Calculations on BaLu2ZnO5 (#44) with HSE06 yield a theoretical least direct gap of 4.56 eV. Calculations on BaNb2O6 (Pmma) with HSE06 yield a theoretical least direct gap of 3.89 eV. When BaNb2O6 (C2221) is measured, the band gap is 3.77 eV (powder, diffuse reflectance). Calculations on TlNbTeO6 (#46) with HSE06 yield a theoretical least direct gap of 4.54 eV, a density of 6.34 g/cm³ and an energy above competing phases of -63 meV/atom. With HSE06, we obtain for PbLu2F8 (#2) a theoretical least direct gap of 6.75 eV, a theoretical band gap with spin-orbit coupling of 6.23 eV, a density of 8.06 g/cm³ and an energy above competing phases of 70 meV/atom. Calculations on RuPS (#14) with HSE06 yield a theoretical least direct gap of 2.33 eV. With r²SCAN+U, we obtain for NiAl2O4 (nickel aluminate) (#160) a theoretical least direct gap of 3.15 eV. With HSE06, we obtain for K2Ni3S4 (Fmmm) a theoretical least direct gap of 2.43 eV. Calculations on Ni(ClO4)2 (nickel perchlorate) (#148) with HSE06 yield a theoretical least direct gap of 5.66 eV. With HSE06, we obtain for MoSeCl3 (#12) a theoretical least direct gap of 1.82 eV. With r²SCAN, we obtain for SrIr2P2 (#154) a theoretical least direct gap of 0.38 eV. With r²SCAN+U, we obtain for Li2NiF5 (#71) a theoretical least direct gap of 1.71 eV. Calculations on Ni2FeCl6 (#136) with r²SCAN+U yield a theoretical least direct gap of 2.32 eV. Calculations on CsHgI3 (#212) with PBE yield a theoretical least direct gap of 2.85 eV. With HSE06, we obtain for Bi2MnS4 (#12) a theoretical least direct gap of 2.12 eV. With r²SCANh, we obtain for CaBe4O5 (C2) a theoretical least direct gap of 5.96 eV, a density of 2.84 g/cm³ and an energy above competing phases of 79 meV/atom. Calculations on SrBr2 (I41/amd) with HSE06 yield a theoretical least direct gap of 6.07 eV.